Simulation summary

yttrium platinum bismuthide (YPtBi) (space group F-43m) | PET-OMat-S (machine-learned potential) | Voigt–Reuss–Hill shear modulus: 42.44 GPa | VRH Young's modulus: 108.0 GPa | elastic tensor component C11: 130.6 GPa | elastic tensor component C12: 53.72 GPa | elastic tensor component C44: 45.33 GPa | Poisson's ratio (Voigt–Reuss–Hill average): 0.273
wurtzite zinc telluride | SevenNet-l3i5 (machine-learned potential) | Voigt–Reuss–Hill shear modulus: 18.46 GPa | VRH Young's modulus: 48.58 GPa | elastic tensor component C11: 69.31 GPa | elastic tensor component C12: 35.70 GPa | elastic tensor component C13: 25.06 GPa | elastic tensor component C33: 86.21 GPa [experiment: ZnTe (F-43m): shear modulus = 23.4 GPa, Young's modulus = 61.3 GPa (bulk sample, nanoindentation)]
cobalt (Co) (space group Fm-3m) | SevenNet-0 (machine-learned potential) | Voigt–Reuss–Hill shear modulus: 56.42 GPa | VRH Young's modulus: 146.7 GPa | elastic tensor component C11: 168.6 GPa | elastic tensor component C12: 99.48 GPa | elastic tensor component C44: 78.40 GPa [experiment: Young's modulus = 199.7 GPa (β (fcc), 298 K), C11 = 225 GPa (298 K), C12 = 160 GPa (298 K), C44 = 92 GPa (298 K); Co (ε, hcp, P63/mmc): shear modulus = 77.3 GPa]
rock-salt HfN (space group Fm-3m) | PET-OMAD-S (machine-learned potential) | Voigt–Reuss–Hill shear modulus: 160.8 GPa | VRH Young's modulus: 401.1 GPa | elastic tensor component C11: 584.8 GPa | elastic tensor component C12: 104.2 GPa | elastic tensor component C44: 122.2 GPa | Poisson's ratio (Voigt–Reuss–Hill average): 0.247 [experiment: shear modulus = 141 GPa (isotropic average), Young's modulus = 464 GPa (NaCl type), C11 = 679 GPa (295 K, neutron scattering), C12 = 119 GPa (rock salt), C44 = 150 GPa (295 K, neutron scattering), Poisson's ratio = 0.25 (cubic)]
TaMo2CN2 (space group P-6m2) | PET-OMAD-S (machine-learned potential) | Voigt–Reuss–Hill shear modulus: 197.3 GPa | VRH Young's modulus: 495.5 GPa | elastic tensor component C11: 564.4 GPa | elastic tensor component C12: 198.3 GPa | elastic tensor component C13: 201.8 GPa | elastic tensor component C33: 727.4 GPa
W3Mo5N8 (space group P-6m2) | MACE-MPA-0 (machine-learned potential) | Voigt–Reuss–Hill shear modulus: 219.2 GPa | VRH Young's modulus: 565.6 GPa | elastic tensor component C11: 723.5 GPa | elastic tensor component C12: 332.0 GPa | elastic tensor component C13: 255.1 GPa | elastic tensor component C33: 914.8 GPa
Cs2TaVS6 (space group Fm-3m) | PET-OMAD-S (machine-learned potential) | Voigt–Reuss–Hill shear modulus: 49.73 GPa | VRH Young's modulus: 124.3 GPa | elastic tensor component C11: 158.9 GPa | elastic tensor component C12: 44.49 GPa | elastic tensor component C44: 45.29 GPa
Be12Cr (space group I4/mmm) | SevenNet-0 (machine-learned potential) | Voigt–Reuss–Hill shear modulus: 60.28 GPa | VRH Young's modulus: 161.2 GPa | elastic tensor component C11: 281.5 GPa | elastic tensor component C12: 116.4 GPa | elastic tensor component C13: 114.2 GPa | elastic tensor component C33: 233.2 GPa
CdHgTe2 (space group P3m1) | GGA-PBE | Voigt–Reuss–Hill shear modulus: 12.70 GPa | VRH Young's modulus: 33.94 GPa | elastic tensor component C11: 52.88 GPa | elastic tensor component C12: 28.45 GPa | elastic tensor component C13: 21.50 GPa | elastic tensor component C33: 61.66 GPa
Sn2GeC (space group P-4m2) | SevenNet-0 (machine-learned potential) (remark: doubtful: it relaxed to a cell whose proportions differ from the given one's by over 8%) | Voigt–Reuss–Hill shear modulus: 19.48 GPa | VRH Young's modulus: 53.16 GPa | elastic tensor component C11: 92.53 GPa | elastic tensor component C12: 47.97 GPa | elastic tensor component C13: 54.27 GPa | elastic tensor component C33: 89.98 GPa
PdNiIn2 (space group P21/m) | SevenNet-l3i5 (machine-learned potential) | Voigt–Reuss–Hill shear modulus: 21.55 GPa | VRH Young's modulus: 60.45 GPa
In2GaN3 (space group I-4m2) | GGA-PBEsol | Voigt–Reuss–Hill shear modulus: 64.95 GPa | VRH Young's modulus: 170.2 GPa | elastic tensor component C11: 257.2 GPa | elastic tensor component C12: 62.54 GPa | elastic tensor component C13: 125.0 GPa | elastic tensor component C33: 202.8 GPa
rock-salt barium sulfide (space group Fm-3m) | r²SCAN | Voigt–Reuss–Hill shear modulus: 26.31 GPa | VRH Young's modulus: 65.90 GPa | elastic tensor component C11: 99.41 GPa | elastic tensor component C12: 16.85 GPa | elastic tensor component C44: 19.30 GPa
MgAu2SiS4 (space group Pmn21) | GGA-PBE | Voigt–Reuss–Hill shear modulus: 7.46 GPa | VRH Young's modulus: 18.62 GPa | Poisson's ratio (Voigt–Reuss–Hill average): 0.248 | longitudinal sound velocity v_l (polycrystalline): 2.090 km/s | transverse elastic wave velocity in the polycrystal: 1.209 km/s
GaAl3As3Sb (space group R3m) | GGA-PBEsol | Voigt–Reuss–Hill shear modulus: 36.20 GPa | VRH Young's modulus: 91.62 GPa | elastic tensor component C11: 119.4 GPa | elastic tensor component C12: 39.83 GPa | elastic tensor component C13: 34.23 GPa
germanium (Ge) | GFN1-xTB (tight binding) | Voigt–Reuss–Hill shear modulus: 32.91 GPa | VRH Young's modulus: 85.26 GPa | elastic tensor component C11: 104.1 GPa | elastic tensor component C12: 52.16 GPa | elastic tensor component C44: 38.57 GPa | Poisson's ratio (Voigt–Reuss–Hill average): 0.295 [experiment: shear modulus = 53.82 GPa (298 K, quasi-isotropic), Young's modulus = 138 GPa, C11 = 129.2 GPa (diamond, single crystal), C12 = 48.3 GPa (single crystal, 300 K), C44 = 67 GPa (cubic, single crystal, 298 K, adiabatic), Poisson's ratio = 0.28]
YScN2 (space group P4/mmm) | MACE-MPA-0 (machine-learned potential) | Voigt–Reuss–Hill shear modulus: 142.6 GPa | VRH Young's modulus: 339.8 GPa | elastic tensor component C11: 374.9 GPa | elastic tensor component C12: 79.05 GPa | elastic tensor component C13: 94.12 GPa | elastic tensor component C33: 368.6 GPa
BaAgBi (space group P63/mmc) | WC | Voigt–Reuss–Hill shear modulus: 26.13 GPa | VRH Young's modulus: 64.86 GPa | elastic tensor component C11: 100.9 GPa | elastic tensor component C12: 39.09 GPa | elastic tensor component C13: 21.56 GPa | elastic tensor component C33: 45.92 GPa
AlGaN2 (space group P3m1) | GGA-PBE | Voigt–Reuss–Hill shear modulus: 112.0 GPa | VRH Young's modulus: 279.2 GPa | elastic tensor component C11: 348.9 GPa | elastic tensor component C12: 119.8 GPa | elastic tensor component C13: 86.49 GPa
Mg2SnGeO6 (space group R3) | MACE-MPA-0 (machine-learned potential) | Voigt–Reuss–Hill shear modulus: 80.56 GPa | VRH Young's modulus: 205.0 GPa | elastic tensor component C11: 297.1 GPa | elastic tensor component C12: 119.9 GPa | elastic tensor component C13: 75.03 GPa | elastic tensor component C33: 235.1 GPa
RbNaH2O2 (space group Pm) | MACE-MPA-0 (machine-learned potential) | Voigt–Reuss–Hill shear modulus: 4.79 GPa | VRH Young's modulus: 12.75 GPa | Poisson's ratio (Voigt–Reuss–Hill average): 0.331 | longitudinal sound velocity v_l (polycrystalline): 2.901 km/s | transverse elastic wave velocity in the polycrystal: 1.459 km/s | elastic-constant Debye temperature T_D: 187.6 K
Pd5NiTe6 (space group P-3m1) | PET-OMat-S (machine-learned potential) | Voigt–Reuss–Hill shear modulus: 21.18 GPa | VRH Young's modulus: 58.94 GPa | elastic tensor component C11: 121.6 GPa | elastic tensor component C12: 83.46 GPa | elastic tensor component C13: 68.19 GPa | elastic tensor component C33: 128.9 GPa
rock-salt PbTe (space group Fm-3m) | LDA | Voigt–Reuss–Hill shear modulus: 31.33 GPa | VRH Young's modulus: 77.42 GPa | elastic tensor component C11: 138.7 GPa | elastic tensor component C12: 3.90 GPa | elastic tensor component C44: 17.68 GPa [experiment: shear modulus = 21.1 GPa (300 K, ultrasonic pulse-echo), Young's modulus = 56 GPa (cubic, polycrystal, 293 K), C11 = 107.95 GPa (altaite, 298 K), C12 = 7.68 GPa (rock salt, single crystal), C44 = 13.43 GPa (altaite, 298 K)]
Fe2BiAsO6 (space group R3) | PET-OMat-S (machine-learned potential) | Voigt–Reuss–Hill shear modulus: 21.50 GPa | VRH Young's modulus: 57.27 GPa | elastic tensor component C11: 143.5 GPa | elastic tensor component C12: 66.60 GPa | elastic tensor component C13: 8.44 GPa | elastic tensor component C33: 91.23 GPa
YAlN2 (space group R-3m) | PET-MAD-S 1.6 (machine-learned potential) | Voigt–Reuss–Hill shear modulus: 111.9 GPa | VRH Young's modulus: 279.3 GPa | elastic tensor component C11: 331.7 GPa | elastic tensor component C12: 133.3 GPa | elastic tensor component C13: 72.33 GPa | elastic tensor component C33: 445.6 GPa
PtNiGeSi (space group P21/m) | PET-OMat-S (machine-learned potential) | Voigt–Reuss–Hill shear modulus: 57.01 GPa | VRH Young's modulus: 150.8 GPa
AlMoN2 (space group P-3m1) | PET-OMat-S (machine-learned potential) | Voigt–Reuss–Hill shear modulus: 199.3 GPa | VRH Young's modulus: 486.3 GPa | elastic tensor component C11: 529.1 GPa | elastic tensor component C12: 143.2 GPa | elastic tensor component C13: 140.7 GPa | elastic tensor component C33: 720.7 GPa
AuCuSb2 (space group P-3m1) | PET-OMat-S (machine-learned potential) | Voigt–Reuss–Hill shear modulus: 18.45 GPa | VRH Young's modulus: 51.27 GPa | elastic tensor component C11: 101.8 GPa | elastic tensor component C12: 69.82 GPa | elastic tensor component C13: 56.73 GPa | elastic tensor component C33: 125.9 GPa
TiPt7Si8 (space group Pm) | MACE-MPA-0 (machine-learned potential) | Voigt–Reuss–Hill shear modulus: 63.50 GPa | VRH Young's modulus: 170.4 GPa | Poisson's ratio (Voigt–Reuss–Hill average): 0.342 | longitudinal sound velocity v_l (polycrystalline): 4.863 km/s | transverse elastic wave velocity in the polycrystal: 2.385 km/s | elastic-constant Debye temperature T_D: 321.7 K
Ta2MoSe8 (space group Cmmm) | PET-OMAD-S (machine-learned potential) | Voigt–Reuss–Hill shear modulus: 26.57 GPa | VRH Young's modulus: 71.20 GPa
PtCoAl4 (space group I422) | MACE-MPA-0 (machine-learned potential) | Voigt–Reuss–Hill shear modulus: 51.08 GPa | VRH Young's modulus: 135.6 GPa | elastic tensor component C11: 200.0 GPa | elastic tensor component C12: 140.5 GPa | elastic tensor component C13: 67.81 GPa | elastic tensor component C33: 227.3 GPa
CuNiTe2 (space group R-3m) | PET-OMat-S (machine-learned potential) | Voigt–Reuss–Hill shear modulus: 25.08 GPa | VRH Young's modulus: 68.03 GPa | elastic tensor component C11: 110.3 GPa | elastic tensor component C12: 61.43 GPa | elastic tensor component C13: 66.83 GPa | elastic tensor component C33: 99.49 GPa